Simulation summary

When LiMg2InO4 in Cmmm is calculated with r2SCAN meta-GGA, the volume is 10.0 Å³/atom.
When germania in Pmmn, #59 is calculated with HSE06+D3, the volume is 10.2 Å³/atom. In experiments on GeO2 (P42/mnm), the volume is 9.26 Å³/atom (diffraction).
We ran r²SCAN+rVV10 on K2SiCl6 in Fm-3m, #225 and found that its volume is 24.1 Å³/atom.
We ran r²SCAN+rVV10 on K2Au2ZrTe4 in P42/mcm and found that its volume is 32.1 Å³/atom.